Computed values

Mn2FeSe3 in P63/mcm by r²SCAN+rVV10 -> cell volume per atom 18.9 Å³ per atom
SrCrO2 in P4/mmm by r²SCAN+rVV10 -> largest atom-resolved magnetic moment 2.71 μ_B, magnetisation μ0M 0.00 T, energy of the lowest non-ferromagnetic order relative to the ferromagnetic state -346.2 meV per magnetic atom
triclinic Bi2SiTeO8 in P-1 by r2SCAN meta-GGA -> density ρ 8.29 g/cc, cohesive energy of the solid 4.46 eV per atom
orthorhombic sodium carbonate (Na2CO3) in Pmmn by DFT (PBE) -> cell volume per atom 13.0 Å³ per atom [experiment: Na2CO3 (C2/m): volume = 11.52 Å³/atom (diffraction)]
Y5Pd2In4 in Pbam by r2SCAN meta-GGA -> density ρ 6.91 g/cc, energy above the convex hull of competing phases -1 meV atom⁻¹, cohesive energy of the solid 4.29 eV per atom, DOS at EF 0.58 per eV per atom
monoclinic NaCuNiF6 in Pc by r²SCAN+U -> heat of formation -2.21 eV per atom
orthorhombic mercury(II) bromide iodide (HgIBr) in Pca2_1 by r²SCAN+D4 -> density ρ 6.15 g/cc
orthorhombic lithium gallium hydride (LiGaH4) in Imma by r2SCAN meta-GGA -> heat of formation -0.13 eV per atom
cubic Rb2BiTaO6 in Fm-3m by HSE06 hybrid DFT -> calculated minimum direct band gap 1.79 eV
orthorhombic CaFe2B6 in Immm by r2SCAN meta-GGA -> density ρ 4.49 g/cc, energy above the convex hull of competing phases 43 meV atom⁻¹, cohesive energy of the solid 5.75 eV per atom, DOS at EF 0.17 per eV per atom
rhombohedral Ba2Si2O5Cl2 in R32 by optB86b-vdW -> cell volume per atom 19.1 Å³ per atom
MgThN2 in I41/amd, no spin by r2SCAN meta-GGA -> density ρ 7.56 g/cc, cohesive energy of the solid 5.65 eV per atom
trigonal CuCrF6 in P-31c by r²SCAN+U -> density ρ 4.44 g/cc, energy above the convex hull of competing phases 13 meV atom⁻¹
Li2Fe3RuO8 in P63mc by r²SCAN+U -> net magnetic moment μ 0.86 μB/atom
monoclinic Cs3LiCd2Sn2 in C2/m by r2SCAN meta-GGA -> heat of formation -0.30 eV per atom
tetragonal HgCdP4N8 in P-4 by r2SCAN meta-GGA -> cell volume per atom 11.8 Å³ per atom